Computed values

formula; space group; case; functional; ionization energy [eV]; experimental value
BaCd₂Sb₂; No. 164; (101̄1) surface, d_slab = 7.3 Å; LDA; 3.80; -
KAgBr₂; No. 164; (101̄0) surface, d_slab = 3.7 Å; GGA-PBEsol; 5.26; -
rutile SnO₂; No. 136; (001) surface, d_slab = 4.9 Å; r²SCAN; 6.53; SnO2 (rutile, P42/mnm): ionisation energy = 8.5 eV
ScZnInO4; R3m; (11-20) surface, 5.2 Å film; LDA; 5.76; -